DFT results

Formula  Space group  Case  Theory  Remark  Result  lab value
SrAgNiZn  R3m  -  hybrid DFT (HSE06)  -  DOS within ~0.2 eV of E_F 0.393 states/eV per atom; ⟨v_F⟩ 6.680 10⁵ m/s  -
Zr2ZnN  Cmcm  -  hybrid DFT (HSE06)  -  frequency of the lowest Γ-point optical mode (negative values denote imaginary frequencies) 105.0 cm-1  -
AgAlSiSe4  I-4  -  hybrid DFT (HSE06)  -  calculated band gap E_g 2.86 eV  -
B1 MgSe  -  -  hybrid DFT (HSE06)  -  calculated smallest direct gap 3.526 eV  MgSe (zinc blende, F-43m): band gap = 4.05 eV (300 K)
ordered Ta0.6Nb0.4N  P-6m2  -  DFT (PBEsol)  -  incompressibility 353 GPa  -
ordered Hg0.75Zn0.25Se0.5Te0.5  Pmm2  -  DFT (PBEsol)  -  frequency of the lowest Γ-point optical mode (negative values denote imaginary frequencies) 18.90 cm-1; average κ_L at room temperature 0.852 W m⁻¹ K⁻¹; average lattice thermal conductivity of the isotopically pure crystal at room temperature 0.853 W m⁻¹ K⁻¹  -
Sc3AuIn2  P4/mmm  -  DFT (r2SCAN)  -  DOS within ~0.4 eV of E_F 0.777 states/eV per atom  -
Ag2O3  Fdd2  -  DFT (PBEsol)  without LO-TO splitting  ω_max(Γ) 579 cm-1  -
Mo2Ag2Cu  I4mm  at 12 GPa  DFT (r2SCAN)  -  V/N 14.4 Å³ per atom  -
Hf2ZrTiSe8  P3m1  -  rVV10  -  V/N 25.0 Å³ per atom  -
Hf2NbBi  P4/mmm  -  HISS  -  Θ_D (elastic) 278.3 K  -
ZrSe2  R-3m  -  optB86b-vdW  doubtful: the gap is so narrow that the bands may be crossed or inverted  calculated band gap E_g 0.11 eV  ZrSe2 (1T, P-3m1): band gap = 1.2 eV